## ordered Ba0.5Sr0.5O (R-3m, #166), -1.2% (11-20) biaxial strain
rigid-ion Morse (force field) results
mean atomic volume: 18.5 Å^3/atom

## NaCl-type stannous selenide
DFT (PBEsol) results
isotropic aggregate VP: 3.988 km/s
shear sound speed (polycrystalline): 2.279 km/s
ΘD (elastic): 253.7 K
observed: SnSe (Pnma): longitudinal speed of sound 2730 m/s (ultrasonic pulse echo), transverse speed of sound 1250 m/s (ultrasonic pulse echo), Debye temperature 142 K (single crystal, 300 K, from elastic constants, from sound velocities along b, ultrasonic pulse-echo)

## CsNi2O3 (C2/m, #12)
DFT (r2SCAN) results
maximum atom-resolved spin moment: 1.380 μ_B

## TaW (Cmmm, #65), uniaxially strained by -2.25% along [001]
DFT (PBE) results
longest Ta bond length in the first coordination shell: 2.844 angstrom
avg. transverse strain εT: 0.879 %

## titanium(IV) oxide (TiO2) (P3_221, #154), +0.8% (0001) biaxial strain
Buckingham (force field) results
strain energy: 0.322 meV atom⁻¹
average in-plane stress (tensile positive): 0.287 GPa

## NaMn5F12 (Cmmm, #65)
PBE+U results
E_f: -2.94 eV atom⁻¹

## 2H-carborundum, wurtzite starting geometry
DFT (LDA) results
E_f: -0.26 eV atom⁻¹
observed: SiC (β, cubic, F-43m): formation enthalpy -65.3 kJ/mol (298 K)

## ordered Mg0.5Cd0.5Cl2, sheet, ε_biax = +0.75% in plane
WC results
calculated minimum direct band gap: 4.308 eV

## SnSi7 (Pmm2)
DFT (LDA) results
GH: 58.69 GPa
Hill-averaged Young's modulus: 144.0 GPa
isotropic Poisson ratio (VRH): 0.227
empirically predicted hardness HV: 8.861 GPa
isotropic aggregate VP: 7.295 km/s

## rhombohedral cadmium metatitanate
LAK results
calculated minimum direct band gap: 3.602 eV
observed: CdTiO3 (R-3): band gap 3.98 eV (film, 125.07 nm, UV-Vis transmission)

## ScCuS2 (P3m1, #156), uniaxially strained by -0.8% along [0001]
DFT (PBEsol) results
remark: without LO-TO splitting
highest phonon wavenumber at q = 0 (without LO–TO splitting): 373 cm⁻¹

## caesium hexafluorobismuthate (CsBiF6) (R-3, #148), -1% (0001) biaxial strain
DFT (PBE) results
strain energy: 0.876 meV atom⁻¹
average in-plane stress (tensile positive): -0.254 GPa

## NaLiNb2O6 (R3, #146)
PBE0@PBE results
calculated band gap Eg: 5.83 eV

## ordered W0.5Mo0.5S2, sheet, ε_biax = +1% in plane
HSE06@PBE results
calculated band gap Eg: 2.08 eV

## WCoGe (P-62m, #189), -3% (10-10) biaxial strain
PET-OMat-S (machine-learned potential) results
mean atomic volume: 13.1 Å^3/atom

## ordered Al0.2Ga0.8As (I-4, #82)
GFN1-xTB (tight binding) results
GH: 27.26 GPa
Hill-averaged Young's modulus: 69.44 GPa
isotropic Poisson ratio (VRH): 0.274
empirically predicted hardness HV: 4.117 GPa
isotropic aggregate VP: 4.269 km/s
shear sound speed (polycrystalline): 2.384 km/s